MgNiSi [I4/mmm], neutral silicon monovacancy, cell size N$_{atoms}$ = 30 by DFT-LDA => electronic density of states near the Fermi level (within about 0.4 eV) 0.502 states/eV per atom
SrCuP [P-6m2] by DFT (PBEsol) (remark: without LO-TO splitting) => ω$_{max}$(Γ) 279 cm^-1
Cs$_2$ReFBr$_5$ [I4mm], neutral cesium monovacancy, 36-atom cell, chemical potentials of the pure elements by r²SCAN+D3(BJ)-ATM (remark: not the ground state) => defect formation enthalpy ΔH$_f$ 4.86 eV
MgSc6In [P4/mmm], Cd substituting for Sc (next to 2 In, 2 Mg and 8 Sc), 1 in 24 by r²SCAN+SOC => substitution energy -0.37 eV
ZrTiO$_4$(010) [P2/c], 15.4 Å thick layer by LAK (remark: doubtful: it includes the strain energy of another functional's geometry) => surface energy 0.67 J m-2
Zr$_2$NbBi(110) [P4/mmm], 10.4 Å thick layer by hybrid DFT (HSE06) (remark: doubtful: it includes the strain energy of another functional's geometry) => surface energy 1.38 J m-2
AgNCO [Cmcm], substitutional sodium impurity at the silver site, x_Na = 8.33% by rev-vdW-DF2 => computed largest spacing between adjacent energy levels near the Fermi level 2.221 eV, computed E$_{gap}$ (HOMO-LUMO) 2.221 eV [observed: undoped AgNCO (Cmcm): optical gap 4.0 eV (optical)]
SnFBr [P2$_1$/m], 2D sheet, 3L by HSEsol => computed bandgap energy 4.11 eV